Simulation summary

Mo2SiGe3 in Amm2 by DFT (r2SCAN) (remark: doubtful) => bulk resistivity at room temperature 24 μΩ-cm
BaNbO3 in No. 65, with the lattice vectors of SrNbO3 by DFT (r2SCAN) => electron-phonon coupling strength λ 0.195, electron mean free path (EMFP) at 300 K 19.84 nm
SrCO3 in No. 160, -2.25% (11-20) biaxial strain by DFT (r2SCAN) => atomic volume 12 Å^3/atom; vs experiment: unstrained SrCO3 (Pnma): volume 12.76 Å³/atom (diffraction)
BaCuAs in P63/mmc by vdW-DF3-opt1 => atomic volume 24 Å^3/atom
LaCu3Si in P4mm by revTPSS => mean density of states in a window of roughly ±0.2 eV centred on E_F 0.617 states/eV per atom
SnPb3Cl8 in No. 8 by DFT-PBEsol => longitudinal acoustic velocity (polycrystalline average) 2.708 km/s, shear sound speed (polycrystalline) 1.346 km/s, θ_D from the mean sound velocity 147.1 K
CsSrIrH6 in No. 216 by hybrid DFT (HSE06) => theoretical electronic band gap 4.2 eV
CsNa4CuO2Se in No. 123 by MACE-MPA-0 (machine-learned potential) => polycrystalline shear modulus in the Voigt-Reuss-Hill approximation 15.93 GPa, VRH-averaged elastic modulus E 41.40 GPa, elastic stiffness coefficient c11 52.69 GPa, elastic stiffness coefficient c12 30.63 GPa, elastic stiffness coefficient c13 14.33 GPa, elastic stiffness coefficient c33 87.75 GPa
Rb2PdCuCl6 in No. 225 by DFT (r2SCAN) => formation energy from the elements -1.4 eV/atom
beta-NaS in No. 194, +1% (0001) biaxial strain by PBE0@PBE => theoretical electronic band gap 3.1 eV
Mg2CdTe3 in No. 36 by DFT (r2SCAN) => lattice parameter a 13.78 angstrom, b 7.953 angstrom, length of lattice vector c 7.511 angstrom, ρ 4.390 g/cc, avg. NN distance r_NN 2.804 angstrom, avg. distance from Te to its 4 NNs 2.814 angstrom
FePtPdCu in No. 22 by DFT (LDA) => magnetization M 0.9 μ_B/atom
Lu2AlSi2 in No. 71, with the lattice vectors of Hf2AlSi2 by DFT (r2SCAN) => mean density of states in a window of roughly ±0.2 eV centred on E_F 0.396 states/eV per atom, direction-averaged Drude plasma frequency 4.799 eV, product of resistivity and electron mean free path, averaged over directions 13.80 10⁻¹⁶ Ω m²
ordered chalcopyrite ZnSnP2, under uniaxial strain of -0.8% in the [001] direction by DFT (r2SCAN) (remark: without LO-TO splitting) => highest optical phonon frequency at Γ 357 cm-1
CuCNTe in No. 186 by PET-OMat-S (machine-learned potential) (remark: without LO-TO splitting) => highest optical phonon frequency at Γ 2162 cm-1
BaSrAl4S4Se4 in No. 21, under 4 GPa by DFT (r2SCAN) => wavenumber of the lowest-lying optical phonon at the Brillouin zone centre (negative if imaginary) 31.28 cm-1
Ag2CuAl4 in No. 123 by PET-MAD-S 1.6 (machine-learned potential) => compression modulus 99 GPa
tetragonal Cu3AsS4, under uniaxial strain of +1% in the [100] direction by BEEF-vdW => mean density of states in a window of roughly ±0.2 eV centred on E_F 0.114 states/eV per atom
AlTe in No. 225 by WC => mean density of states in a window of roughly ±0.2 eV centred on E_F 0.459 states/eV per atom, average electron speed at the Fermi level 9.556 10⁵ m/s
Cu2B2STe2Se in C2 by DFT-PBEsol => atomic volume 18 Å^3/atom
Y3In2Al in P4/mmm by DFT-PBEsol => atomic volume 25 Å^3/atom
K2S2O5 in P21/m, -0.75% biaxial strain in the (001) plane by DFT (r2SCAN) (remark: without LO-TO splitting) => highest optical phonon frequency at Γ 1180 cm-1
MgNiO2 in No. 47, under uniaxial strain of -3% in the [001] direction by DFT-PBEsol => maximum zone-centre vibrational frequency of the computational cell 606.2 cm-1, largest atomic spin magnetic moment 1.270 Bohr magnetons, strain energy 8.954 meV per atom, σ (uniaxial, tension positive) -11.15 GPa
LaFe2C2 in No. 139, +3% (001) biaxial strain by MACE-MPA-0 (machine-learned potential) => strain energy 15.07 meV per atom, average in-plane stress (σ_xx + σ_yy)/2 (tensile > 0) 6.818 GPa
rock-salt ScS in No. 225, under uniaxial strain of -1.5% in the [001] direction by PET-MAD-S 1.6 (machine-learned potential) => wavenumber of the lowest-lying optical phonon at the Brillouin zone centre (negative if imaginary) 319.0 cm-1
In3Te2S2 in No. 12 by HISS => atomic volume 26 Å^3/atom
half-Heusler TaFeSb, +0.8% (111) biaxial strain by r2SCAN+rVV10 => atomic volume 17 Å^3/atom
chalcopyrite NaPN2 in I-42d by hybrid DFT (HSE06) => theoretical electronic band gap 6.2 eV
Ca3Hf3Sb2P4 in P-1 by DFT-PBEsol => mean density of states in a window of roughly ±0.4 eV centred on E_F 0.232 states/eV per atom
SrMn2Sn2 in No. 139 by hybrid DFT (HSE06) (remark: doubtful: the cell is unstable against strain in DFT) => polycrystalline shear modulus in the Voigt-Reuss-Hill approximation 30.49 GPa, VRH-averaged elastic modulus E 75.39 GPa, ν_H 0.236, longitudinal acoustic velocity (polycrystalline average) 3.989 km/s, shear sound speed (polycrystalline) 2.344 km/s, θ_D from the mean sound velocity 261.0 K
LaNiAl3 in No. 119 by hybrid DFT (HSE06) => formation energy from the elements -0.5 eV/atom
β-HfMo2O8 in C2/c, +2% biaxial strain in the (001) plane, other dimensions held by hybrid DFT (HSE06) => theoretical electronic band gap 4.3 eV